| crystal | space group | case | observed | method | remark | volume per atom [A^3/atom] |
|---|---|---|---|---|---|---|
| C5H7N3O3 | P21/c, #14 | at 4 GPa | C5H7N3O3 (P21/c) at ambient pressure: volume = 9.51 Å³/atom (120 K, diffraction) | rVV10 | - | 8 |
| CuAg6Sb2 | P-62m | - | - | PET-OMat-S (machine-learned potential) | - | 20 |
| ordered SnS1.5Se0.5 | P3m1, #156 | +3% biaxial strain in the (0001) plane | - | r2SCAN+D3(BJ) | - | 25 |
| full-Heusler MnCo2Ge | - | -0.8% biaxial strain in the (001) plane | - | DFT-r2SCAN | - | 11 |
| GeCSi6 | Cmm2, #35 | - | - | DFT-r2SCAN | - | 19 |
| Ta2B | I4/mcm, #140 | +4.5% biaxial strain in the (001) plane | unstrained Ta2B (I4/mcm): volume = 13.56 Å³/atom (diffraction) | DFT (LDA) | - | 14 |
| MoAs2 | Cmc21 | -2% biaxial strain in the (001) plane | unstrained MoAs2 (C2): volume = 16.77 Å³/atom (diffraction) | DFT-PBEsol | - | 16 |
| HfPt3Si4 | Pm, #6 | - | - | DFT-PBEsol | - | 16 |
| Au3Cu | Pmmn, #59 | -1.6% biaxial strain in the (001) plane | unstrained Au3Cu (Pm-3m): volume = 17.07 Å³/atom (diffraction) | DFT-r2SCAN | - | 16 |
| AgIn6Sb | P4/mmm, #123 | - | - | DFT-r2SCAN | - | 25 |
| Ba2Au2HfS5 | C2/m, #12 | - | - | PET-MAD-S 1.6 (machine-learned potential) | - | 24 |
| CrTiNbN3 | I4mm, #107 | - | - | DFT (LDA) | not the ground state | 9 |
| LiUO3 | R-3c, #167 | - | - | PBEsol+U | - | 13 |
| ordered Mo0.125W0.875 | P4/mmm, #123 | - | - | DFT-r2SCAN | - | 16 |
| Tl2PdS2 | Cmc21, #36 | - | - | DFT-PBEsol | - | 24 |
| Co3Ni | R-3m, #166 | +3% biaxial strain in the (0001) plane | - | DFT-PBEsol | - | 11 |